{"compound": "Ba2ZrTe4", "space_group": "I4/mmm, tetragonal", "method": "GGA-PBEsol", "unit cell dimension a [Å]": 5.510, "c [Å]": 17.24, "mass density [g/cc]": 5.561, "⟨dNN⟩ [Å]": 2.964}
{"compound": "Pb2CGe", "space_group": "Cm", "system": "-2% biaxial strain in the (100) plane", "method": "GGA-PBEsol", "unit cell dimension a [Å]": 14.09, "lattice constant b [Å]": 3.549, "c [Å]": 11.24, "mass density [g/cc]": 8.941, "⟨dNN⟩ [Å]": 2.407, "shortest C–X distance (X in the first shell) [Å]": 2.227}
{"compound": "WP2 (tungsten diphosphide)", "space_group": "C2/m, monoclinic", "system": "-0.5% biaxial strain in the (010) plane", "method": "GGA-PBEsol", "unit cell dimension a [Å]": 8.425, "lattice constant b [Å]": 3.161, "c [Å]": 7.415, "mass density [g/cc]": 9.473, "⟨dNN⟩ [Å]": 2.373, "shortest W–X distance (X in the first shell) [Å]": 2.447, "observed": "WP2 (alpha, monoclinic OsGe2-type, C2/m): a = 8.49, b = 3.162, c = 7.456 Å (single crystal, single-crystal X-ray diffraction, on the paper's own axes); unstrained WP2 (α, C2/m): density = 9.3 g/cm³"}
{"compound": "BiFeO3 (BFO)", "space_group": "P4mm, tetragonal", "system": "+0.8% biaxial strain in the (001) plane", "method": "rev-vdW-DF2", "unit cell dimension a [Å]": 3.744, "c [Å]": 4.700, "mass density [g/cc]": 7.884, "⟨dNN⟩ [Å]": 1.998, "shortest Fe–X distance (X in the first shell) [Å]": 1.851, "longest Fe–neighbour distance in the first coordination sphere [Å]": 1.977, "observed": "unstrained BiFeO3 (rhombohedral R3c): density = 8.33 g/cm³ (powder, X-ray density, XRD Rietveld)"}
{"compound": "ordered MoS0.75Te1.25", "space_group": "Cm, monoclinic", "method": "r2SCAN+rVV10", "unit cell dimension a [Å]": 27.96, "lattice constant b [Å]": 3.396, "c [Å]": 5.873, "mass density [g/cc]": 6.809, "⟨dNN⟩ [Å]": 2.591, "conventional unit cell angle β [°]": 102.1}
{"compound": "SrPbZrTiO6", "space_group": "Pmm2, orthorhombic", "system": "-3% uniaxial strain along [001]", "method": "GGA-PBE", "unit cell dimension a [Å]": 5.720, "lattice constant b [Å]": 5.745, "c [Å]": 4.159, "mass density [g/cc]": 6.438, "⟨dNN⟩ [Å]": 2.077, "shortest Zr–X distance (X in the first shell) [Å]": 2.008}
{"compound": "InAs", "space_group": "Pa-3", "method": "GGA-PBE", "unit cell dimension a [Å]": 7.542, "mass density [g/cc]": 5.875, "⟨dNN⟩ [Å]": 2.647, "observed": "InAs (cubic, F-43m): density = 5.67 g/cm³ (298 K)"}
{"compound": "HfMoO5", "space_group": "Pm, monoclinic", "system": "+1.5% uniaxial strain along [100]", "method": "GGA-PBE", "unit cell dimension a [Å]": 4.023, "lattice constant b [Å]": 3.793, "c [Å]": 6.523, "mass density [g/cc]": 5.996, "⟨dNN⟩ [Å]": 1.887, "shortest O–X distance (X in the first shell) [Å]": 1.779}
{"compound": "Hf4Fe2B", "space_group": "Fd-3m, cubic", "method": "GGA-PBE", "unit cell dimension a [Å]": 12.31}
{"compound": "ordered Sn0.25Ge0.625Si0.125", "space_group": "P3m1, trigonal", "system": "+1.5% uniaxial strain along [0001]", "method": "GGA-PBEsol", "unit cell dimension a [Å]": 4.136, "c [Å]": 13.79, "mass density [g/cc]": 5.110, "⟨dNN⟩ [Å]": 2.499, "shortest Ge–X distance (X in the first shell) [Å]": 2.440, "longest Ge–neighbour distance in the first coordination sphere [Å]": 2.684}
{"compound": "Co3P2O9", "space_group": "I4cm, tetragonal", "method": "PBE+U", "unit cell dimension a [Å]": 9.108, "c [Å]": 8.947}
{"compound": "lautite (CuAsS)", "space_group": "Pnma, orthorhombic", "system": "-1% biaxial strain in the (010) plane", "method": "r2SCAN meta-GGA", "unit cell dimension a [Å]": 11.22, "lattice constant b [Å]": 3.803, "c [Å]": 5.355, "mass density [g/cc]": 4.955, "⟨dNN⟩ [Å]": 2.261, "shortest S–X distance (X in the first shell) [Å]": 2.258, "observed": "CuAsS (Pnma): a = 11.347, b = 3.753, c = 5.453 Å (298 K, diffraction, on the paper's own axes); unstrained CuAsS (lautite, Pna21): density = 4.9 g/cm³"}